- Pb2Zn3P2O2 (space group I4/mmm), -3.6% uniaxial strain along [100]: PBE+D3(BJ) volume 16 Å³ per atom
- trigonal ordered CuIn0.5Al0.5O2 (space group #164): PBE E_form -1.5 eV atom⁻¹
- monoclinic Pt3NiGeSi3 (space group #6): PBEsol volume 14 Å³ per atom
- CaF2-type cobalt disilicide, -1.5% biaxial strain parallel to (111), zero out-of-plane strain: GFN1-xTB (tight binding) strain-induced change in total energy 7.476 meV atom⁻¹, half-trace of the in-plane stress tensor (compression negative) -6.285 GPa
- triclinic Tl2SnSe3 (space group #2): rSCAN theoretical electronic band gap 0.8 eV [expt.: Tl2SnSe3 (Pnma): band gap = 1.3 eV]
- InGa7PAs7 (space group Cm), +2% biaxial strain in the (001) plane: PBE maximum first-shell P–neighbour separation r_max 2.485 angstrom, out-of-plane strain normal to (001) -1.185 %
- orthorhombic IrPtSi2 (space group #31), +1% [100] uniaxial strain: PBE volume 15 Å³ per atom
- monoclinic SbGaSe2Te (space group #8), ε_biax = +2% in the (100) plane: PBE+D3(BJ) strain-induced change in total energy 4.422 meV atom⁻¹, half-trace of the in-plane stress tensor (compression negative) 1.446 GPa
- beta-zinc diphosphide (space group #14): PBE theoretical electronic band gap 0.7 eV [expt.: band gap = 1.6 eV (beta, monoclinic, exciton optical spectroscopy)]
- orthorhombic TmSm2Fe2Si3 (space group #63): PBE volume 19 Å³ per atom
- tetragonal KFe2BiAs (space group #107), ε_biax = +0.75% in the (100) plane: r2SCAN magnetic moment 0.8 Bohr magnetons per atom
- rhombohedral WTeO6 (space group #148), ε_biax = +3% in the (0001) plane: PBE (remark: without LO-TO splitting) ω_max(Γ) 928 cm^-1
- anatase TiO2 (space group I41/amd), -3% biaxial strain in the (100) plane: Buckingham (force field) (remark: without LO-TO splitting) ω_max(Γ) 980 cm^-1 [expt.: unstrained TiO2 (anatase, I41/amd): highest zone-centre phonon = 639 cm⁻¹ (powder, Raman)]
- rhombohedral Sc3GaO6 (space group #148): LDA ρ 4.616 g/cc, ⟨d_NN⟩ 1.994 angstrom, lattice parameter a 5.202 angstrom, cell length c 27.69 angstrom
- MoVSi (space group F-43m): MACE-MPA-0 (machine-learned potential) (remark: without LO-TO splitting) ω_max(Γ) 258 cm^-1
- orthorhombic ordered Sn0.5Ge0.5O2 (space group #65), +3% biaxial strain parallel to (001), zero out-of-plane strain: AM05 theoretical electronic band gap 0.5 eV
- orthorhombic Ba2LaTaO6 (space group #25), under an applied pressure of 8 GPa: PBEsol wavenumber of the lowest-lying optical phonon at the Brillouin zone centre (negative if imaginary) -34.78 cm^-1, mean electronic dielectric constant ε_∞ 4.589, orientationally averaged refractive index in the long-wavelength limit 2.142
- orthorhombic CoPtNi (space group #44), ε_biax = +1% in the (001) plane: MACE-MPA-0 (machine-learned potential) strain-induced change in total energy 3.048 meV atom⁻¹, half-trace of the in-plane stress tensor (compression negative) 3.790 GPa
- TmYAg2 (space group Fm-3m): PBE magnetic moment 0.3 Bohr magnetons per atom
- trigonal HgZnPI (space group #156): PBE+D3(BJ) E_form -0.2 eV atom⁻¹
- cubic rhodium triantimonide (space group #204), ε_biax = -1.2% in the (001) plane: revTPSS strain-induced change in total energy 4.894 meV atom⁻¹, half-trace of the in-plane stress tensor (compression negative) -2.696 GPa
- orthorhombic zirconium disulfide (space group #29): r2SCAN theoretical direct gap E_g,dir 1.458 eV
- tetragonal ordered MnS0.5Se0.5 (space group #99): r2SCAN magnetic moment 0.0 Bohr magnetons per atom
- orthorhombic Be2ZnF6 (space group #21): r2SCAN E_form -3.1 eV atom⁻¹
- monoclinic Ir2PtNiSi4 (space group #6): PBEsol volume 14 Å³ per atom
- CdZn2Se3 (space group P3m1), P3m1 order with 17% unlike pairs: Stillinger-Weber (force field) volume 24 Å³ per atom
- trigonal AuCuSn2 (space group #164), -0.75% [1-100] uniaxial strain: PBE volume 21 Å³ per atom
- trigonal TaGeC2 (space group #156), P3m1 ordering, 25% unlike pairs: r2SCAN theoretical electronic band gap 0.0 eV
- rocksalt silver fluoride: SCAN (remark: doubtful) electronic density of states near the Fermi level (within about 0.2 eV) 0.100 states/eV per atom
- Pb4As2S5Te2 (space group R-3m): rev-vdW-DF2 volume 26 Å³ per atom
- tetragonal LaLuAl2O6 (space group #123), under an applied pressure of 4 GPa: PET-OMAD-S+D3(BJ) (machine-learned potential) volume 10 Å³ per atom
- InAlPAs (space group Pm): MACE-MPA-0 (machine-learned potential) E_form -0.4 eV atom⁻¹